DFT results

AlCu (space group #11), +2% biaxial strain in the (010) plane by PBEsol → length of lattice vector a 6.323 Å, b 2.657 Å, unit-cell parameter c 6.897 Å, D_calc 5.448 g cm⁻³, average distance from each atom to its closest neighbor 2.530 Å, min. Al–1NN distance 2.516 Å; vs experiment: unstrained AlCu (body-centered orthorhombic): density 5.13 g/cm³
NaBH8O7 (space group #2) by LDA → theoretical electronic band gap 3.86 eV
anatase IrO2 (space group I41/amd) by PBE → cell volume per atom 12.4 Å³ per atom; vs experiment: IrO2 (P42/mnm): volume 10.68 Å³/atom (diffraction)
GeSi4C5 (space group #119), +2.4% uniaxial strain along [110], other dimensions held by PBEsol → theoretical E_g^dir 1.376 eV
K2AgI3 (space group P-3m1) by LDA (remark: without LO-TO splitting) → top zone-centre optical mode 160 1/cm
V3Ag4Si6 (space group #139) by PBE → formation energy per atom 0.11 eV/atom
ZrTi2NbSi8 (space group #6) by PET-OMAD-S (machine-learned potential) → cell volume per atom 14.7 Å³ per atom
Nb7V (space group #10), +0.8% uniaxial strain along [010] by PBEsol → length of lattice vector a 2.814 Å, b 9.169 Å, unit-cell parameter c 5.348 Å, D_calc 8.576 g cm⁻³, average distance from each atom to its closest neighbor 2.752 Å, min. Nb–1NN distance 2.736 Å
Ga3AlSb4 (space group #160), +1% uniaxial strain along [0001] by r2SCAN+D3(BJ) → theoretical E_g^dir 0.594 eV
Hf2Zr3MoN6 (space group #8), -0.75% biaxial strain in the (100) plane by PBE → cell volume per atom 11.5 Å³ per atom
BaSrZr2O6 (space group #25) by LDA (remark: doubtful) → hole effective mass (harmonic mean over directions) 1.403 mₑ
Ag2CdSiSe4 (space group #40) by PBEsol → D_calc 5.576 g cm⁻³, average distance from each atom to its closest neighbor 2.408 Å, length of lattice vector a 8.406 Å, b 8.391 Å, unit-cell parameter c 11.35 Å
InCuGa2O4 (space group #187) by PBEsol → formation energy per atom -1.45 eV/atom
TiGeO4 (space group Cmmm), +1% biaxial strain in the (010) plane, other dimensions held by PBE → energy relative to the unstrained structure 3.675 meV per atom, mean in-plane stress (negative in compression) 5.594 GPa
HFeS2 (space group #58) by TPSS (remark: doubtful: it includes the strain energy of another functional's geometry) → formation energy per atom -0.19 eV/atom
HfZr3Se8 (space group #164), +0.8% biaxial strain in the (0001) plane by GFN1-xTB (tight binding) (remark: doubtful: it relaxed to a cell whose proportions differ from the given one's by over 8%) → lowest Γ-point phonon frequency excluding acoustic modes (imaginary reported as negative) 37.03 1/cm